Calculations on Ti4MoCu3 (P4mm) with PBEsol yield a formation energy from the elements of 0.00 eV/atom.

With HSE06, we obtain for AlLa$_2$Te (Cmcm, #63) a formation energy from the elements of -1.15 eV/atom.

With PBEsol, we obtain for Hg3Be3Se4Te2 (P3m1) a formation energy from the elements of -0.29 eV/atom.

Calculations on HgMn$_3$Te$_4$ (Pm, #6) with TM (remark: not the ground state; doubtful: it includes the strain energy of another functional's geometry) yield a formation energy from the elements of -0.02 eV/atom.

Calculations on ordered Cd$_{0.2}$Hg$_{0.4}$Zn$_{0.4}$Se (R3m, #160) with HSE06 yield a formation energy from the elements of -0.60 eV/atom.

With vdW-DF, we obtain for Bi$_2$AuGa (R3m, #160) a formation energy from the elements of 0.16 eV/atom.

With SOGGA, we obtain for FeMn$_2$CrZr$_2$ (C2/m, #12) (remark: doubtful) a formation energy from the elements of -0.21 eV/atom.

Calculations on NaSrCdBi (F-43m) with r2SCAN yield a formation energy from the elements of -0.56 eV/atom.

With PET-OMAD-S (machine-learned potential), we obtain for Nb$_2$TaN$_3$ (Amm2, #38) a formation energy from the elements of -1.36 eV/atom.

Calculations on PtIrScZn (F-43m, #216) with HSE06 yield a formation energy from the elements of -0.94 eV/atom.

Calculations on Pb$_5$SrSi$_2$Cl$_4$ (C2/m, #12) with r2SCAN+SOC (remark: doubtful: it includes the strain energy of another functional's geometry) yield a formation energy from the elements of -0.71 eV/atom.

Calculations on CuAsS (Pmn2$_1$, #31) with r2SCAN+rVV10 yield a formation energy from the elements of -0.18 eV/atom. In experiments on CuAsS (Pnma), the formation enthalpy is -64.3 kJ/mol (at 298 K, by electromotive force measurements).